When MgAl2B6 (space group P6/mmm) is calculated with WC, the calculated band gap E_g is 0.00 eV.

When a sheet of Ga4Se3S (space group Pmc21) (1 layer) is calculated with r2SCAN+D4, the calculated band gap E_g is 2.54 eV.

When Fe1 Ga1 Pt3 (space group C2/c) is calculated with HSE06, the calculated band gap E_g is 0.00 eV.

When the As1 Cd1 Ge1 P1 (010) surface (space group Cc) (4.1 Å film) is calculated with N12, the calculated band gap E_g is 1.14 eV.

We ran HSE06 on the Cd2 Mg1 S2 Te1 (11-20) surface (space group P3m1) (10.6 Å film) and found that its calculated band gap E_g is 2.12 eV.

When an atomically thin sheet of Ge2 Mg1 O6 Sn1 (space group R3) (3 layers) is calculated with HISS, the calculated band gap E_g is 4.46 eV.

When the F1 H2 K3 (100) surface (space group Immm) (9.7 Å film) is calculated with HSE06, the calculated band gap E_g is 3.49 eV.

When the Mg1 Ru2 Sc3 (110) surface (space group P4/mmm) (6.8 Å film) is calculated with PBEsol, the calculated band gap E_g is 0.00 eV.

When a slab model of the (11-20) surface of Ir1 Rh1 Si2 Zn4 (about 8 Å thick, with Pt for the outermost Ir) is calculated with HSE06, the calculated band gap E_g is 0.00 eV.

We ran PBEsol on ordered Hf0.8Ti0.2N (space group I4/m) and found that its calculated band gap E_g is 0.00 eV.

We ran LDA on an atomically thin sheet of NiSe2 (nickel diselenide) (space group P-3m1) (3 layers) and found that its calculated band gap E_g is 0.00 eV.

We ran HSE12s on the Ba1 Ir1 (11-20) surface (space group P6_3/mmc) (10.9 Å film) and found that its calculated band gap E_g is 0.00 eV.

When the Cd1 Sn4 Te5 (110) surface (space group I4) (7.0 Å film) is calculated with HSE12s, the calculated band gap E_g is 0.87 eV.

We ran HSE06 on the Ag2 Cr2 Se6 Ti1 (10-10) surface (space group P-31m) (16.3 Å film) and found that its calculated band gap E_g is 0.52 eV.

We ran HSE06 on the Cu1 Mg1 P1 (110) surface (space group F-43m) (10.2 Å film) and found that its calculated band gap E_g is 1.10 eV.

When Sn1 Zr3 (space group Pm-3m) is calculated with HSE12, the calculated band gap E_g is 0.00 eV. In experiments on Sn1 Zr3 (A15, Pm-3n), the band gap is 0 eV (a metal, no gap).

When an atomically thin sheet of Br1 Po1 Sb1 (space group P3m1) (4 layers) is calculated with HISS+SOC, the calculated band gap E_g is 0.00 eV.

When LaYPt2 (space group Amm2) is calculated with HSE06, the calculated band gap E_g is 0.00 eV.

We ran rVV10 on Cr1 I1 Te2 (space group C2/m) and found that its calculated band gap E_g is 0.15 eV.

When Ag1 Ca2 Mg3 (space group P6_3/mmc) is calculated with HISS, the calculated band gap E_g is 0.00 eV.

When the (110) surface of Ba2TbSbO6 (space group Fm-3m) (8.9 Å film) is calculated with HSEsol, the calculated band gap E_g is 2.09 eV.

We ran HISS on the Co1 Ge3 Ti4 (101) surface (space group I4/mcm) (8.8 Å film) and found that its calculated band gap E_g is 0.00 eV.

When the Al3 Ga2 Zr1 (001) surface (space group C2/c) (7.8 Å film) is calculated with HSE12s, the calculated band gap E_g is 0.00 eV.

When the (11-20) surface of RbGeSbBr6 (space group P312) (7.2 Å film) is calculated with PBEsol+D3(BJ), the calculated band gap E_g is 2.53 eV.

When Be1 Na1 P3 Zn3 (space group Cm) is calculated with HSE06, the calculated band gap E_g is 1.00 eV.

When the Al1 Ba2 Zn2 (010) surface (space group C2/m) (9.9 Å film) is calculated with r2SCAN+SOC, the calculated band gap E_g is 0.00 eV.

When Ge2 Pd6 Sb1 (space group P-62m) is calculated with HSE06, the calculated band gap E_g is 0.00 eV.

When As2 Cd1 Sr2 (space group Cmc2_1) is calculated with LDA, the calculated band gap E_g is 0.42 eV.

We ran HSE06 on ScZrTe (space group P4/nmm) and found that its calculated band gap E_g is 0.00 eV.

When Al1 Cr1 In2 O6 (space group R3) is calculated with DD-RSH-CAM, the calculated band gap E_g is 4.93 eV.

We ran r2SCANh on SrAl2O4 (space group C2) and found that its calculated band gap E_g is 5.72 eV. Experimentally, SrAl2O4 (P21) has a band gap of 6.5 eV.

We ran HISS on an atomically thin sheet of F2 O6 P2 Ti1 (space group P-3m1) (2 layers) and found that its calculated band gap E_g is 4.98 eV.